Calculated properties

## ClF2OPa in Pnma
r2SCAN+rVV10 results
mean atomic volume: 16.0 Å³/atom

## Rb2LaLuO4 in P-3m1
r2SCAN+rVV10 results
computed bandgap: 3.90 eV

## I7Sc3Te in P3m1
HSE06 results
computed minimum direct band gap: 2.43 eV

## Cs2AgAsI6 in P-3m1
HSE06 results
computed minimum direct band gap: 2.31 eV

## CaGe2Pt3 in P6/mmm
r²SCAN results
formation energy from the elements: -0.69 eV atom⁻¹

## AcHg2In in Fm-3m
r²SCAN results
net magnetic moment μ: 0.00 μB/atom

## Cl2Mn in Pnnm
r2SCAN+U+rVV10 results
D_calc: 3.16 g cm⁻³
experiment: Cl2Mn (scacchite, R-3m): density = 2.988 g/cm³ (298 K, X-ray diffraction)

## NiSn3Zr5 in P63/mcm
r²SCAN results
formation energy from the elements: -0.61 eV atom⁻¹

## Ca2Ir2Si in C2/c
r²SCAN results
mean atomic volume: 20.2 Å³/atom
experiment: volume = 20.21 Å³/atom (diffraction)

## InO6Sr2Ta in R-3
r2SCANh results
computed minimum direct band gap: 5.91 eV
D_calc: 7.05 g cm⁻³
energy relative to competing phases: 5 meV/atom
experiment: InO6Sr2Ta (P21/c): band gap = 3.84 eV (powder, diffuse reflectance)

## kagome Fe3Sn2
r²SCAN results
formation energy from the elements: 0.07 eV atom⁻¹

## ClHMgO in P63mc
r2SCAN+D3 results
D_calc: 2.55 g cm⁻³
energy relative to competing phases: -22 meV/atom